First-principles data

| Compound | Space group | System | Functional | Remark | Mean atomic volume [Å^3/atom] | measured |
|---|---|---|---|---|---|---|
| copper indium telluride | I-42d | - | r²SCAN | - | 30.3 | volume = 29.33 Å³/atom (diffraction) |
| Ba2O9PbScTi2 | P-3m1 | - | HSEsol | - | 12.6 | - |
| GaPd9Sc2 | P4/mmm | - | BEEF-vdW | - | 16.1 | - |
| Ge4IrRh | P4/mmm | - | r²SCAN | - | 17.1 | - |
| CdCl2Ge2O2 | C2/m | - | rev-vdW-DF2 | - | 19.3 | - |
| BaCs2F2SrTe2 | P4mm | at a pressure of 6 GPa | PBEsol | - | 27.0 | - |
| CoPt2Si3Ti3 | P3m1 | ε_biax = -2% in the (0001) plane | r²SCAN | - | 16.0 | - |
| Ba2NbMoO6 | Fm-3m | at 20 GPa | MACE-MPA-0 (machine-learned potential) | not the ground state | 13.0 | - |
| Co9Ta2W | R3m | - | MACE-MPA-0 (machine-learned potential) | - | 12.0 | - |
| P3Cl14Br | I4/m | -1% uniaxial strain along [110] | PET-OMAD-S+D3(BJ) (machine-learned potential) | - | 23.9 | - |
| AlGa3Sn4S4 | Pm | - | rVV10 | - | 25.7 | - |
| FeInNbRu | F-43m | - | r²SCAN | - | 15.1 | - |
| SnZnSeTe | Cc | - | PBEsol | - | 27.2 | - |
| A15 Zr3Au | Pm-3n | - | LAK | - | 21.9 | volume = 20.64 Å³/atom (diffraction) |
| orthorhombic perovskite calcium zirconate | - | at a pressure of 4 GPa | rigid-ion Morse (force field) | - | 12.6 | CaZrO3 (Pnma) at ambient pressure: volume = 12.87 Å³/atom (diffraction) |
| AlSe2 | Pa-3 | - | r2SCAN+D3(BJ) | - | 19.6 | - |